Al2PSb (space group I-42d), -0.8% uniaxial strain along [100] / M06-2X / calculated lowest direct bandgap 3.725 eV
Zr2Si (space group Pnma) / mBEEF / electronic density of states near the Fermi level (within about 0.4 eV) 0.926 states/eV per atom
Mn2Al (space group P-62m) / r2SCAN / magnetic moment per atom 1.82 μ_B/atom
HgCoC4N4Se4 (space group I-4), +1.6% biaxial strain in the (001) plane / PET-OMat-S+D3(BJ) (machine-learned potential) (remark: doubtful: it relaxed to a cell whose proportions differ from the given one's by over 8%) / volume per atom 21.1 Å³/atom; vs experiment: unstrained HgCoC4N4Se4 (I-4): volume = 21.00 Å³/atom (213 K, diffraction)
Ni3AuIn5Sn3 (space group Cm) / PBEsol / calculated bandgap energy 0.00 eV
PbHg4Te5 (space group I-4m2) / vdW-DF3-opt2 / volume per atom 38.1 Å³/atom
Bi2SbGaS6 (space group R3m) / r2SCAN+D3(BJ) / volume per atom 23.7 Å³/atom
Cu2Al2SiGeSe8 (space group C2) / PBEsol (remark: doubtful) / electron effective mass 0.26 m₀
Rb2CdTiO4 (space group I-4) / PBEsol / single-crystal elastic constant C33 38.60 GPa / single-crystal elastic constant C44 19.61 GPa / polycrystalline Poisson's ratio ν (Hill average) 0.366 / vL (polycrystal) 3.741 km/s / speed of sound (shear waves, polycrystal) 1.720 km/s / Debye temperature from elastic constants 218.7 K
ZrTiS3Se (space group Cm) / LDA / electronic density of states near the Fermi level (within about 0.4 eV) 0.228 states/eV per atom
La3Cu2Zn4 (space group C2/m), +2.4% shear strain between [100] and [010] / AM05 / electronic density of states near the Fermi level (within about 0.2 eV) 0.844 states/eV per atom
C10H6P4O4 (space group Fmmm) / LDA (remark: doubtful: it includes the strain energy of another functional's geometry) / ΔHf -0.19 eV/atom
LaAg5S4 (space group C2/m) / PET-OMAD-S (machine-learned potential) / ΔHf -0.52 eV/atom
InGaMgO4 (space group R3m) / rVV10 / calculated bandgap energy 2.06 eV
Al4B3Sb3As4 (space group R3m) / PET-MAD-S 1.6 (machine-learned potential) / ΔHf -0.05 eV/atom
Fe2NiB2 (space group P4/mbm) / PBEsol (remark: without LO-TO splitting) / ω_max(Γ) 745 cm⁻¹